Computed values

Task: estimate the r²SCAN result for FeAl2Cd4 (space group C2/m).
Answer: volume 18.8 Å³ per atom

Task: estimate the LDA result for Ga2AlP3 (space group I-4m2).
Answer: volume 20.1 Å³ per atom

Q: What does MEAM (force field) give for MnFeCoNi (space group P3m1)?
A: The volume is 11.5 Å³ per atom.

Task: estimate the PET-MAD-S 1.6 (machine-learned potential) result for Cd3Hg2Se2Te3 (space group Cm).
Answer: volume 32.8 Å³ per atom

Task: estimate the rVV10 result for GeRhTe3 (space group R-3) (remark: doubtful: it relaxed to a cell whose proportions differ from the given one's by over 8%).
Answer: volume 27.6 Å³ per atom

Task: estimate the HSE06+D3 result for ZrSSe (space group P2/m).
Answer: volume 24.6 Å³ per atom

Q: What does revTPSS give for RaCaScSbO6 (space group F-43m)?
A: The volume is 13.8 Å³ per atom.

Q: What does r2SCAN+D3(BJ) give for Ir2O2F3 (space group C2/c)?
A: The volume is 11.2 Å³ per atom.

Q: What does r2SCAN+rVV10 give for Nb4CrN5 (space group I4/m)?
A: The volume is 10.4 Å³ per atom.

Q: What does r²SCAN give for SrGeF6 (strontium hexafluorogermanate) (space group Immm)?
A: The volume is 18.6 Å³ per atom.

Q: What does r²SCAN give for Mg4CdHgZn2Se8 (space group Pm)?
A: The volume is 26.0 Å³ per atom.

Q: What does PBEsol give for Ir4CuGa3 (space group I4/mmm)?
A: The volume is 13.4 Å³ per atom.

Task: estimate the PET-OMat-S (machine-learned potential) result for La4HfAs5 (space group I4).
Answer: volume 27.4 Å³ per atom

Q: What does PBEsol+D3(BJ) give for Ba3As2S8 (space group P-3m1)?
A: The volume is 24.7 Å³ per atom.

Q: What does r²SCAN give for Ti3Fe5RuSi2Ge (space group Cm)?
A: The volume is 11.8 Å³ per atom.

Q: What does HSE06 give for BeZn3Te4 (space group P-43m)?
A: The volume is 27.2 Å³ per atom.

Q: What does PET-OMat-S (machine-learned potential) give for MnFeAl (space group I4mm)?
A: The volume is 11.6 Å³ per atom.

Task: estimate the PET-MAD-S 1.6 (machine-learned potential) result for SrPdSi2Ge (space group C2).
Answer: volume 19.2 Å³ per atom

Q: What does PET-OMAD-S (machine-learned potential) give for InAlTe3 (space group Cc)?
A: The volume is 32.9 Å³ per atom.

Q: What does PET-OMat-S (machine-learned potential) give for MgSc2Hf (space group R-3m)?
A: The volume is 23.6 Å³ per atom.

Q: What does AM05 give for CuAgZnZrSe4 (space group C2)?
A: The volume is 24.0 Å³ per atom.

Q: What does HSE06 give for SrPtPoO6 (space group P312)?
A: The volume is 14.9 Å³ per atom.

In the lab, CaZrO3 (Pm-3m) shows a volume of 12.99 Å³/atom (diffraction).
Q: What does SevenNet-l3i5 (machine-learned potential) give for CaZrO3 (calcium zirconium oxide) (space group Cmcm)?
A: The volume is 13.0 Å³ per atom.

Task: estimate the PBEsol result for BaLa2SnO6 (space group P21/c).
Answer: volume 16.0 Å³ per atom